According to r²SCAN+U with independent particles and r²SCAN+U's gap, rhombohedral Ba3Cr2O8 (barium chromium oxide) [R-3m, No. 166] (r2SCAN+U relaxed structure) has an ε_inf of 5.14.

As measured, BeH2 (phase not stated) has a formation enthalpy of -4.6 kcal/mol (298.15 K). According to BLYP, body-centered orthorhombic BeH2 has an E_form of -0.19 eV/atom.

Experimentally, Ti3SiC2 (P63/mmc) has a bulk modulus of 206 GPa (diamond-anvil cell XRD). At the r²SCANh level, α-Ti3SiC2 shows a bulk elastic modulus of 201 GPa.

Experimentally, Ba3MgNb2O9 (P-3m1) has a volume of 13.65 Å³/atom (diffraction). According to r²SCANh, 1:2 ordered perovskite Ba3MgNb2O9 has a mean atomic volume of 13.6 Å^3/atom.

At the r²SCAN0 level, orthorhombic BaFe2Se3 (barium iron selenide) [Pnma, No. 62] shows a net magnetic moment μ of 1.33 μ_B/atom.

As measured, BaEr2CuO5 (Pnma) has a volume of 13.53 Å³/atom (diffraction). According to HSEsol, Er-211 (BaEr2CuO5) has a mean atomic volume of 12.9 Å^3/atom.

Experiment gives YbSe (Fm-3m) a formation enthalpy of -443.9 kJ/mol (298 K). According to BLYP, rock-salt YbSe [Fm-3m, No. 225] has an E_form of -1.94 eV/atom.

Experimentally, LaPdBi (F-43m) has a Young's modulus of 83 GPa (half-Heusler, polycrystal, PEM). According to RPBE, half-Heusler LaPdBi has an isotropic shear modulus of 29.6 GPa, a Young's modulus (isotropic average) of 76.9 GPa, an isotropic Poisson ratio ν of 0.298, a C11 of 110 GPa, a C12 of 40.0 GPa and a C13 of 40.0 GPa.

Experimentally, Fe2CoSi (F-43m) has a = 5.64 Å (polycrystal, 295 K, powder X-ray diffraction). At the BEEF-vdW level, inverse Heusler Fe2CoSi [F-43m, No. 216] shows an a of 5.622 Å.

At the optB88-vdW level, chalcopyrite CuGaTe2 [I-42d] shows a C33 of 67.4 GPa, a C44 of 31.6 GPa and a C66 of 32.3 GPa.

In experiments on MgMoO4 (C2/m), the volume is 13.23 Å³/atom (293 K, diffraction). At the r²SCAN level, β-MgMoO4 shows a mean atomic volume of 13.3 Å^3/atom.

At the r²SCANh level, olivine-type LiNiPO4 (remark: in its own antiferromagnetic order) shows a net magnetic moment μ of 0.00 μ_B/atom.